First-principles data

Task: estimate the BLYP result for lithium tetraborate (I4₁cd).
Answer: K0 43 GPa

Task: estimate the revTPSS result for rhombohedral perovskite praseodymium aluminate.
Answer: K0 197 GPa

In the lab, BaFeSi4O10 (P4/ncc) shows a bulk modulus of 62 GPa (gillespite I (tetragonal), single crystal, isothermal, static compression).
Q: What does PBE+D3 give for BaFeSi₄O₁₀ (P4/ncc) (remark: D3 may have made this false)?
A: The K0 is 84 GPa.

Experimentally, NiSO4·H2O (C2/c) has a bulk modulus of 63.4 GPa (single crystal, single-crystal XRD in a diamond-anvil cell to 2.3 GPa).
Task: estimate the optB86b-vdW result for dwornikite (NiSO₄·H₂O).
Answer: K0 71 GPa

Measurements on NaVSi2O6 (C2/c) find a bulk modulus of 114.7 GPa (single crystal, single-crystal XRD in diamond-anvil cell to 11 GPa).
Task: estimate the PBE+D3 result for NaVSi₂O₆ (C2/c).
Answer: K0 114 GPa

Experiment gives HfB2O5 (P21/c) a bulk modulus of 223 GPa (single crystal, synchrotron single-crystal X-ray diffraction in a diamond anvil cell).
Task: estimate the RPBE result for HfB₂O₅ (P2₁/c).
Answer: K0 204 GPa

Experimentally, RbBH4 (Fm-3m) has a bulk modulus of 14.5 GPa.
Q: What does PBE+D3 give for cubic rubidium borohydride (F-43m)?
A: The K0 is 14 GPa.

Q: What does optB86b-vdW give for A15 trimolybdenum silicide?
A: The K0 is 258 GPa.

Experimentally, Lu2O3 (Ia-3) has a bulk modulus of 144 GPa (powder, equation of state).
Task: estimate the vdW-DF3-opt2 result for cubic lutetium oxide.
Answer: K0 157 GPa

Experiment gives OsB2 (Pmmn) a bulk modulus of 365 GPa (X-ray diffraction under pressure).
Task: estimate the HSEsol result for orthorhombic osmium diboride.
Answer: K0 350 GPa

Measurements on DyVO4 (I41/amd) find a bulk modulus of 118 GPa (powder, high-pressure X-ray diffraction in boron nitride).
Task: estimate the B3LYP result for zircon-type dysprosium vanadate.
Answer: K0 134 GPa

In experiments on HfC (Fm-3m), the bulk modulus is 241 GPa (298 K).
Q: What does PET-OMAD, Reuss's bound at 300 K, on a structure that the potential relaxed and DFT didn't give for rock-salt HfC (Fm-3m)?
A: The K0 is 229 GPa.

Experiment gives ReB2 (P63/mmc) a bulk modulus of 383 GPa (hexagonal ReB2 type, 295 K, resonant ultrasound spectroscopy).
Task: estimate the HSEsol result for hexagonal ReB2 (P63/mmc).
Answer: K0 380 GPa

In the lab, CoBr2 (P-3m1) shows a bulk modulus of 24.9 GPa.
Task: estimate the DFT (LDA) result for CoBr2 (P-3m1).
Answer: K0 32 GPa

In the lab, CaMgSiO4 (Pnma) shows a bulk modulus of 113 GPa (olivine, single crystal, 300 K, isothermal, K' fixed at 4, natural sample with minor Fe, high-pressure X-ray diffraction).
Q: What does PET-MAD, Reuss's bound at 300 K, on a structure that the potential relaxed and DFT didn't give for calcium magnesium orthosilicate olivine?
A: The K0 is 100 GPa.

Experimentally, TiO2 (P42/mnm) has a bulk modulus of 222 GPa (rutile, isothermal, K' fixed at 4, high-pressure compression).
Task: estimate the HSEsol result for rutile titanium dioxide.
Answer: K0 256 GPa

When LiBr (Fm-3m) is measured, the bulk modulus is 23 GPa (298 K).
Q: What does PBEsol, Reuss's bound at 300 K, on the crystal relaxed again in that give for rock salt lithium bromide (Fm-3m)?
A: The K0 is 24 GPa.

In the lab, ZnSb (Pbca) shows a bulk modulus of 54.75 GPa (single crystal, 300 K, Hill average of ultrasonic elastic constants).
Q: What does PBE+D3 give for orthorhombic zinc monoantimonide (Pbca)?
A: The K0 is 56 GPa.

Experiment gives GaSb (F-43m) a bulk modulus of 56.35 GPa (298 K, ultrasonic wave velocities).
Task: estimate the DFT-PBE result for zinc-blende GaSb (F-43m).
Answer: K0 45 GPa

Task: estimate the AM05 result for orthorhombic cobalt monophosphide.
Answer: K0 226 GPa

When ZrC (Fm-3m) is measured, the bulk modulus is 220 GPa (single crystal, 298 K).
Q: What does B3LYP give for rock salt zirconium carbide (Fm-3m)?
A: The K0 is 224 GPa.

Q: What does r2SCAN+D4 give for zirconium tin carbide MAX phase?
A: The K0 is 139 GPa.

When Nb (Im-3m) is measured, the bulk modulus is 168 GPa (bcc, 293 K, adiabatic).
Task: estimate the vdW-DF3-opt2 result for niobium.
Answer: K0 179 GPa

Task: estimate the vdW-DF-cx result for manganese bismuth telluride (R-3m).
Answer: K0 37 GPa